formula & space group & system & measured & method & result \\
\hline
CsCl-type LaAg & Pm-3m & - & C11 = 60.3 GPa (270 K, elastic constant measurement), C12 = 43.2 GPa (270 K, elastic constant measurement) & B3LYP & isotropic shear modulus 19.4 GPa; isotropic Young's modulus 51.6 GPa; isotropic Poisson's ratio 0.326; elastic constant C11 72.8 GPa; elastic constant C12 37.8 GPa; elastic constant C13 37.8 GPa \\
rock-salt RbI & Fm-3m & based on the r²SCAN-rVV10 crystal structure & cohesive energy = 2.7 eV per atom & AFQMC & cohesive energy 2.86 eV per atom \\
bismuthinite (Bi2S3) & Pnma & - & bulk modulus = 36.6 GPa & vdW-DF2, under hydrostatic pressure & bulk modulus 21 GPa \\
aragonite CaCO3 & - & - & volume = 11.35 Å³/atom (diffraction) & PBE0 & volume 11 Å³ per atom \\
Zr5Ge3 & P63/mcm & - & - & PBE & volume 20 Å³ per atom \\
orthorhombic I & - & based on the r²SCAN-rVV10 crystal structure & band gap = 1.3 eV & HISS & calculated least direct gap 2.34 eV \\
chalcopyrite CdSnAs2 & - & - & - & B3LYP & elastic constant C33 69.9 GPa; elastic constant C44 29.7 GPa; elastic constant C66 31.5 GPa \\
gamma-CuI & F-43m & - & C44 = 18.2 GPa (sphalerite) & revPBE & elastic constant C33 44.2 GPa; elastic constant C44 20.5 GPa; elastic constant C66 20.5 GPa \\